Computed values

La₄O₁₂Ti₃ (R3̄) by MACE-MPA-0+D3(BJ) (machine-learned potential) -> volume 12.3 A^3/atom [measured: volume 12.33 Å³/atom (diffraction)]
C₈H₁₀ (P2₁/c), P = 2 GPa by HSE06+D3 -> computed minimum direct band gap 5.162 eV
AgNb₈ (I4/mmm) by BLYP -> average DOS within approximately ±0.2 eV of the Fermi level 1.002 states/eV per atom
Mg₄SSe₃ (Pmm2) by r2SCAN+rVV10 (remark: doubtful) -> direction-averaged hole mass m_h (harmonic mean) 0.921 m₀
Cl₇IMo₂O₂ (P1), biaxially strained by -1.5% in the (100) plane by r2SCAN+rVV10 -> m_e* 1.33 m₀
Au₂CaMn (Fm3̄m) by GGA-PBEsol -> volume 19.1 A^3/atom
Hf₄N₆NbW (Amm2) by r²SCAN -> volume 11.2 A^3/atom
B₂Cr₂Ni (Immm) by GGA-PBEsol -> bulk modulus 305 GPa
CdCl₂, 2D slab by GGA-PBEsol -> ionization potential 7.90 eV
Co₃Cr₂Sn₂ (R3m), biaxially strained by -1% in the (0001) plane by PBEsol+DMFT -> largest lasting magnetic moment of any d shell in the paramagnetic regime 3.282 μB, largest instantaneous d-shell moment m_inst 3.588 μB
Bi₃In₄Sb (I4mm) by HSE -> formation energy per atom -0.02 eV atom⁻¹
Ag₅Au₂ (C2/m) by PET-OMAD-S (machine-learned potential) -> volume 16.7 A^3/atom
CTe2 (P42/mnm) by r2SCAN+D3(BJ) -> m_e* 0.65 m₀
CoPd₂Sb₈ (P1̄) by r²SCAN -> average DOS within approximately ±0.4 eV of the Fermi level 0.400 states/eV per atom
As4SeO7 (P-1) by r2SCAN+D3(BJ) -> computed electronic band gap 2.42 eV
AlSr₂Zn₃ (P6̄m2), biaxially strained by -2% in the (112̄0) plane by r²SCAN -> average DOS within approximately ±0.2 eV of the Fermi level 0.604 states/eV per atom
Ag₂Br₂I₂Zn (P1) by r²SCAN -> shear sound speed (polycrystalline) 1.069 km s⁻¹, elastic-constant Debye temperature T_D 111.6 K
CsF₆Os (R3̄m), uniaxial strain ∥ [11̄00]: +1% by GGA-PBEsol (remark: doubtful) -> m_e* 4.98 m₀
BFeY (P4/nmm), biaxially strained by +1% in the (001) plane by DFT-LDA -> average DOS within approximately ±0.2 eV of the Fermi level 1.077 states/eV per atom, maximum atom-resolved spin moment 0.000 μB
As₂BaO₈Ti (P3̄) by GGA-PBEsol (remark: doubtful) -> direction-averaged hole mass m_h (harmonic mean) 1.831 m₀
CrGa (Fd3̄m) by HSE -> volume 15.8 A^3/atom [measured: CrGa (R-3m): volume 13.78 Å³/atom (diffraction)]
BiPbPd₆ (Cmmm), ordered, space group Cmmm by HSE -> computed electronic band gap 0.00 eV
CdHgS₃Zn (P3m1) by DFT-LDA -> direction-averaged hole mass m_h (harmonic mean) 0.203 m₀, shear modulus (VRH average) 15.77 GPa, modulus of elasticity (Hill average) 44.38 GPa, elastic stiffness constant C11 103.2 GPa, elastic stiffness constant C12 66.66 GPa
Ba₃C (Cmme) by GGA-PBEsol -> average DOS within approximately ±0.2 eV of the Fermi level 1.302 states/eV per atom